Calculations on K3AgO in Pm-3m with r2SCAN+rVV10 yield an average volume per atom of 28.9 Å³/atom.
In the lab, PdSe2 (Pbca) shows a volume of 21.20 Å³/atom (diffraction). With optB86b-vdW, we obtain for palladium diselenide in C2/c an average volume per atom of 20.2 Å³/atom.
With DFT (r2SCAN), we obtain for GaAlTe3 in Cc an average volume per atom of 32.4 Å³/atom.
Calculations on Zr₂CN in P4/mmm with r2SCAN+rVV10 yield an average volume per atom of 12.5 Å³/atom.
With r2SCAN+D4, we obtain for MoAsTeSe in P-3m1 an average volume per atom of 23.8 Å³/atom.
With DFT (r2SCAN), we obtain for Bi₄ZrTi₂O₁₂ in Aea2 an average volume per atom of 13.6 Å³/atom.
In experiments on PbO2 (P42/mnm), the volume is 13.88 Å³/atom (diffraction). With rev-vdW-DF2, we obtain for beta-lead dioxide an average volume per atom of 14.6 Å³/atom.
Experimentally, Li2ZnGe (F-43m) has a volume of 14.28 Å³/atom (diffraction). Calculations on Li₂ZnGe in P6₃/mmc with DFT (r2SCAN) yield an average volume per atom of 16.2 Å³/atom.
With r2SCAN+rVV10, we obtain for KMgAlF₆ in Imma an average volume per atom of 13.4 Å³/atom.
Calculations on Hg₂SbBr in Pmma with r2SCAN+D4 yield an average volume per atom of 34.9 Å³/atom.
With r2SCAN+rVV10, we obtain for Zr₂NbTc₃ in P-3m1 an average volume per atom of 16.9 Å³/atom.
Calculations on NaAgWO₄ in P2₁ with DFT (r2SCAN) yield an average volume per atom of 15.3 Å³/atom.
With DFT (r2SCAN), we obtain for Ra₈ZrSn₃O₁₆ in Immm (spin polarisation off) an average volume per atom of 17.5 Å³/atom.
As measured, HgAs2O6 (P-31m) has a volume of 11.28 Å³/atom (293 K, diffraction). With DFT (r2SCAN), we obtain for HgAs₂O₆ in P-31m an average volume per atom of 11.5 Å³/atom.
Calculations on Ba₂BiSbI₂ in P-4m2 with r2SCAN+rVV10 yield an average volume per atom of 37.8 Å³/atom.
With DFT (r2SCAN), we obtain for ordered Cs₁.₅Na₁.₅LuF₆ in Ia-3d an average volume per atom of 19.8 Å³/atom.
In the lab, Mg2Ga (P-62c) shows a volume of 20.15 Å³/atom (diffraction). With DFT (r2SCAN), we obtain for Mg₂Ga in Pnma an average volume per atom of 19.8 Å³/atom.
Calculations on LiHg(BF₄)F₂ in P1 with DFT (r2SCAN) yield an average volume per atom of 13.5 Å³/atom.
Calculations on MoAlSi in P3212 with DFT (r2SCAN) yield an average volume per atom of 14.2 Å³/atom.
Calculations on LiBaSn3 in R-3m with DFT (r2SCAN) yield an average volume per atom of 31.2 Å³/atom.
Calculations on Zr₄RhPd in I422 with DFT (r2SCAN) yield an average volume per atom of 19.9 Å³/atom.
Calculations on Li2PtF in R-3m with DFT (r2SCAN) yield an average volume per atom of 10.9 Å³/atom.
Calculations on LiYMg₂Sn₂ in P-3m1 with DFT (r2SCAN) yield an average volume per atom of 23.4 Å³/atom.
In experiments on ZrSiTe (P4/nmm), the volume is 21.58 Å³/atom (diffraction). With rev-vdW-DF2, we obtain for zirconium silicon telluride in P4/nmm an average volume per atom of 21.6 Å³/atom.
When Cs2PdI2Br4 (I4/mmm) is measured, the volume is 36.38 Å³/atom (diffraction). With r2SCAN+rVV10, we obtain for Cs₂PdI₂Br₄ in Imm2 an average volume per atom of 35.3 Å³/atom.
Calculations on double perovskite Cs₂NaScF₆ with r2SCAN+rVV10 yield an average volume per atom of 16.7 Å³/atom.
When PdTe (P63/mmc) is measured, the volume is 21.17 Å³/atom (diffraction). Calculations on kotulskite (palladium monotelluride) with rev-vdW-DF2 yield an average volume per atom of 21.7 Å³/atom.
With r2SCAN+rVV10, we obtain for HgZn₂Se₂Br₂ in P-4m2 an average volume per atom of 26.8 Å³/atom.
Calculations on NaLi₂Cu₂P₂ in P6₃mc with DFT (r2SCAN) yield an average volume per atom of 15.8 Å³/atom.
Calculations on zinc imide in P2₁3 with r2SCAN+D4 yield an average volume per atom of 11.4 Å³/atom.
Calculations on Li₃CuMnO₅ in C2/m with r2SCAN+U yield an average volume per atom of 8.5 Å³/atom.
With rev-vdW-DF2, we obtain for Se₂S in P3m1 an average volume per atom of 22.1 Å³/atom.